Computed values

Crystal; Symmetry; Method; Remark; Result; lab value
Sr4CaPtIn2; No. 69; DFT (r2SCAN); -; "ρ 4.79 g cm⁻³; energy relative to competing phases 20 meV atom⁻¹; cohesion energy 3.04 eV per atom; Fermi-level density of states 0.42 per eV per atom"; -
tin monoxide; No. 198; optB86b-vdW; -; net magnetic moment μ 0.00 Bohr magnetons per atom; -
potassium hexatitanate; No. 8; r²SCAN+rVV10; -; average volume per atom 13.5 Å^3/atom; K2Ti6O13 (C2/m): volume 12.73 Å³/atom (diffraction)
Pa2NTe2; No. 164; vdW-DF-cx; the magnetic order is undecided; net magnetic moment μ 0.15 Bohr magnetons per atom; -